Computed values

When Er3GaS6 [Cmc21] (light: 450, lifetime: 1, gap: G0W0, bands: semilocal) is calculated with G0W0 from r²SCAN, without spin-orbit coupling (remark: 4f levels left out), the computed band gap E_g in the photovoltaic cell is 3.63 eV. Experimentally, it has a band gap of 3.08 eV (powder, optical absorption edge).